SevenNet-l3i5 (machine-learned potential) gives La2Pt4ZnAg3 (C222) (-1% biaxial strain in the (100) plane) (remark: without LO-TO splitting) a highest optical phonon frequency at Γ of 180 cm-1.
OFR2 gives TiCoNiAl (Pmmm) a ΔE$_{f}$ of -0.52 eV atom⁻¹.
r²SCAN gives NaMoCl$_{6}$ (R$\bar{3}$) (uniaxially strained by +1% along [0001]) a mean transverse normal strain of -0.281 %.
HSE06 gives BaPdPt$_{2}$O$_{6}$ (Cmmm) (same cell size and shape as SrPdPt$_{2}$O$_{6}$) a min. optical phonon freq. at Γ (imag. as negative) of 76.46 cm-1.
PBEsol predicts that Y6Mg2AlIn3 (I4mm) has a ΔE$_{f}$ of -0.40 eV atom⁻¹.
r²SCAN gives Ba$_{2}$LuO$_{3}$Br (P4/nmm) an electron effective mass of 0.67 mₑ.
PBEsol gives NiGeO$_{3}$ (R3c) (remark: not the ground state; doubtful: the gap is so narrow that the bands may be inverted) a m$_{h}$* (harmonic average over directions) of 2.341 mₑ.
EAM (force field) predicts that TiAuAl (Immm) (remark: without LO-TO splitting) has a highest optical phonon frequency at Γ of 283 cm-1.
PBEsol predicts that NbSi2C3 (P63mc) has an average DOS within approximately ±0.4 eV of the Fermi level of 0.330 states/eV per atom, a Voigt–Reuss–Hill shear modulus of 91.05 GPa, a Young's modulus E in the Hill approximation of 238.4 GPa, an elastic stiffness constant C$_{11}$ of 394.0 GPa, an elastic stiffness constant C$_{12}$ of 118.4 GPa and an elastic stiffness constant C$_{13}$ of 99.05 GPa.
HSE06 predicts that YAgS$_{2}$ (P$\bar{3}$m1) (same cell size and shape as YAgSe$_{2}$) has a computed minimum vertical band gap of 3.194 eV.
PBEsol predicts that Sr$_{2}$Hf$_{3}$O$_{8}$ (C2/m) has a m$_{h}$* (harmonic average over directions) of 2.548 mₑ, a Voigt–Reuss–Hill shear modulus of 50.15 GPa, a Young's modulus E in the Hill approximation of 131.7 GPa, a Voigt-Reuss-Hill Poisson ratio ν$_{VRH}$ of 0.313 and a longitudinal sound speed in the polycrystalline material of 5.065 km s⁻¹.
PBEsol predicts that AgRhS$_{2}$ (R$\bar{3}$m) has a ΔE$_{f}$ of -0.39 eV atom⁻¹.
MS2 gives WVS3Se (P3m1, No. 156) (+0.5% (0001) biaxial strain) a computed electronic band gap of 0.00 eV.
rMS-RPBEl predicts that YTiPO (P4/nmm) (same cell size and shape as YRuPO) has a computed electronic band gap of 0.00 eV.
PBEsol gives AlB2-type magnesium diboride a bulk modulus B$_{0}$ of 153 GPa. Measurements on MgB2 (P6/mmm) find a bulk modulus of 155 GPa (hexagonal MgB2 (AlB2 type), powder, 300 K, synchrotron x-ray diffraction in diamond anvil cell).
r²SCAN predicts that Cu$_{6}$InAl (P$\bar{6}$m2) has an intrinsic resistivity at 300 K of 5.0 uOhm cm.
HSE12s predicts that Cu$_{2}$TiAs$_{2}$ (P$\bar{3}$m1) has a computed electronic band gap of 0.00 eV.
PET-OMat-S (machine-learned potential) gives CaMgCu (I4mm) a ΔE$_{f}$ of -0.06 eV atom⁻¹.
rev-vdW-DF2 gives Hf$_{3}$S$_{2}$Se$_{2}$Te$_{2}$ (P3m1) an average DOS within approximately ±0.2 eV of the Fermi level of 0.222 states/eV per atom.
MACE-MPA-0 (machine-learned potential) predicts that Ni$_{4}$GaAlSn$_{2}$ (Pmmm) has a ΔE$_{f}$ of -0.20 eV atom⁻¹.
r²SCAN gives Pd$_{2}$PtTe$_{3}$Se$_{3}$ (R3) an average DOS within approximately ±0.4 eV of the Fermi level of 0.388 states/eV per atom, an ω$_{max}$(Γ) of the simulation cell of 199.7 cm-1 and a mixing energy relative to PdTeSe and PtTeSe in the P3m1 structure of 3.473 meV per atom.
PBEsol gives CuC$_{2}$N$_{2}$Se$_{2}$ (P$\bar{1}$) (same cell size and shape as CuC$_{2}$N$_{2}$S$_{2}$) a highest spin magnetic moment among all atomic sites of 0.400 Bohr magnetons.
HSE06 predicts that RhGeO4 (Cmmm) (+2% uniaxial strain along [010]) has a min. optical phonon freq. at Γ (imag. as negative) of 158.3 cm-1.
r²SCAN gives Y$_{2}$Pt$_{2}$Sn (Immm) (remark: without LO-TO splitting) a highest optical phonon frequency at Γ of 182 cm-1.
r²SCAN gives SnSi$_{3}$ (Cmcm) (under biaxial strain of -0.75% in the (100) plane) an average DOS within approximately ±0.2 eV of the Fermi level of 0.118 states/eV per atom and a half-trace of the in-plane stress tensor (compression negative) of -1.048 GPa.
HSE06 gives TiNbRu$_{4}$Rh$_{2}$Al$_{4}$ (C2/m) an average volume per atom of 13.7 Å³ per atom.
PBEsol predicts that Zr$_{3}$PdZn$_{2}$ (P4/mmm) has a min. optical phonon freq. at Γ (imag. as negative) of 83.44 cm-1.
r²SCAN gives Y$_{3}$RhAl$_{3}$Sn$_{2}$ (P$\bar{6}$2m) an average volume per atom of 21.8 Å³ per atom.
PET-OMat-S (machine-learned potential) gives CaLaAlSi (Amm2) an average volume per atom of 26.7 Å³ per atom.
mTASK gives SnIn$_{4}$Te$_{7}$ (P$\bar{3}$m1) an average DOS within approximately ±0.4 eV of the Fermi level of 0.192 states/eV per atom.
AFQMC gives InSbS (C2/m) a cohesive energy of 3.247 eV atom⁻¹.
HSE06+D3(BJ) gives MoWReS$_{5}$Te (Cm) an average volume per atom of 17.8 Å³ per atom.